Calculated properties

According to PBEsol, Ge2SSe in P4/mmm has a lattice parameter along the a axis of 3.861 Å, a cell length c of 5.455 Å, a mass density of 5.235 g/cm3 and a ⟨dNN⟩ of 2.727 Å.
According to PBEsol, InAlN2 in I-42d (+1.2% biaxial strain in the (001) plane) has a lattice parameter along the a axis of 4.756 Å, a cell length c of 9.066 Å, a mass density of 5.500 g/cm3, a ⟨dNN⟩ of 1.970 Å, a minimum first-shell distance around Al of 1.905 Å and a longest Al–neighbour distance in the first coordination sphere of 1.905 Å.
According to PBE, Ge3Si7 in Cm (-1.2% uniaxial strain parallel to [100]) has a lattice parameter along the a axis of 20.16 Å, a lattice parameter b of 3.934 Å, a cell length c of 5.567 Å, a mass density of 3.236 g/cm3, a ⟨dNN⟩ of 2.378 Å and a minimum first-shell distance around Si of 2.354 Å.
According to PBEsol, CsCl-type RhZn has a lattice parameter along the a axis of 2.975 Å, a mass density of 10.61 g/cm3 and a ⟨dNN⟩ of 2.577 Å. In the lab, it shows a = 3.009 Å (X-ray diffraction).